Calculated properties

Compound; Space group; Case; observed; Functional; Volume per atom [Å³ per atom]
Ce3ZrO8; P4/mmm; -; -; MACE-MPA-0+D3(BJ) (machine-learned potential); 12.8
delta′-dititanium nitride; I41/amd; (001) in-plane biaxial strain of -0.75%; unstrained Ti2N (I41/amd): volume 12.58 Å³/atom (diffraction); GFN1-xTB (tight binding); 12.2